DFT results

mBJ run on NbI5 [P-1], on the r2SCAN+rVV10 structure finished: calculated minimum direct band gap = 1.04 eV
HSE06 hybrid DFT run on bcc tungsten finished: T_Debye = 404 K [expt.: Debye temperature 400 K (low-temperature value)]
rev-vdW-DF2 run on barium zinc oxysulfide [Cmcm, No. 63] finished: E_f = -1.95 eV/atom
DFT (PBE) run on ZnAl2O4 spinel [Fd-3m] finished: top Γ-point phonon frequency ν_max with the long-range dipole-dipole (LO-TO) correction = 787 cm-1
PBE0 run on Sm2Mn3Sb4S12 [C2/m] (remark: in its own antiferromagnetic order; 4f moments left out) finished: net magnetization = 0.00 μB/atom
r²SCAN+D4 run on fluorite-type AuGa2 finished: bulk modulus B0 = 95 GPa
DFT (PBE) run on alpha-Cd3P2 [P42/nmc] finished: volume per atom = 24.4 Å3/atom [expt.: Cd3P2 (Pn-3m): volume 22.25 Å³/atom (diffraction)]
DFT (PBE) run on cubic calcium titanate finished: volume per atom = 11.7 Å3/atom [expt.: CaTiO3 (Pnma): volume 11.17 Å³/atom (298 K, diffraction)]
r²SCANh run on hexagonal chromium monohydride finished: lattice constant a = 2.906 Å, c = 4.674 Å [expt.: a = 2.727 Å (hcp)]
r²SCAN0 run on sodium metasilicate [Cmc2_1, No. 36] finished: E_f = -2.59 eV/atom [expt.: formation enthalpy -1554.9 kJ/mol, or -2.6859 eV/atom (298 K)]
PBE0 run on neodymium hexaboride [Pm-3m, No. 221] finished: G_iso = 111 GPa, Young's modulus (isotropic average) = 278 GPa, orientation-averaged Poisson's ratio = 0.248, single-crystal elastic constant C11 = 489 GPa, single-crystal elastic constant C12 = 30.7 GPa, single-crystal elastic constant C13 = 30.7 GPa [expt.: C11 469 GPa (single crystal, 200 K, ultrasonic), C12 73 GPa (single crystal, 200 K, ultrasonic)]
r²SCAN0 run on zinc-blende magnesium sulfide, structure from r2SCAN relaxation finished: calculated minimum direct band gap = 5.60 eV